Simulation summary

Ga4N3As [P3m1] / optB88-vdW / density of states within about 0.2 eV of the Fermi energy: 0.121 states/eV per atom
R8 Ge [R-3] / AM05 / volume per atom: 21.1 Å³/atom [lab value: Ge (Fd-3m): volume = 22.63 Å³/atom (298 K, diffraction)]